At the HSE06 hybrid DFT level, monoclinic Bi3SbO2Te4 (space group Cm) (with the lattice vectors of Bi3SbO2Se4) shows a calculated minimum direct band gap of 0.927 eV.
Measurements on Ba2BiTaO6 (R-3) find a band gap of 3.2 eV (film, 40 nm, optical absorption). According to HSE06 hybrid DFT, cubic double perovskite Ba2BiTaO6 has a calculated minimum direct band gap of 3.707 eV.
At the GW (G0W0@PBE) level, rhombohedral perovskite KNbO3 shows a calculated minimum direct band gap of 4.576 eV.
When Hf3N4 (I-43d) is measured, the band gap is 2.05 eV (soft X-ray absorption and emission spectroscopy). According to LAK, rhombohedral Hf3N4 (space group R-3m) has a calculated minimum direct band gap of 2.113 eV.
At the DFT-LDA level, monoclinic HgBeZn2S2Se2 (space group P2) shows a calculated minimum direct band gap of 0.926 eV.
At the HISS level, tetragonal Li2BeSiTe4 (space group I-4) (at 4 GPa) shows a calculated minimum direct band gap of 2.574 eV.
According to DD-r2SCANH+SOC, CsRbInGaO4 (space group I-4) (at 6 GPa) has a calculated minimum direct band gap of 5.648 eV.
As measured, Mg3CdTe4 (alloy, F-43m) has a band gap of 2.8 eV (film). At the HSE06 hybrid DFT level, Mg3CdTe4 (space group P-43m) shows a calculated minimum direct band gap of 2.705 eV.
According to revTPSS, NaGeP (space group P63mc) has a calculated minimum direct band gap of 1.513 eV.
Experiment gives unstrained CuInTe2 (I-42d) a band gap of 0.96 eV. At the HSE06 hybrid DFT level, CuInTe2 (space group I-42d) (+5.4% shear strain between [110] and [001]) shows a calculated minimum direct band gap of 0.889 eV, a strain-induced change in total energy of 8.178 meV atom⁻¹ and a shearing stress (τ) of 1.587 GPa.
According to GLLB-SC, monoclinic Sr5MgS6 (space group C2/m) (+2.4% [010] uniaxial strain, lateral dimensions fixed) has a calculated minimum direct band gap of 5.439 eV.
At the HSE06 hybrid DFT level, rhombohedral CaCd2ZnSe4 (space group R3m) shows a calculated minimum direct band gap of 1.794 eV.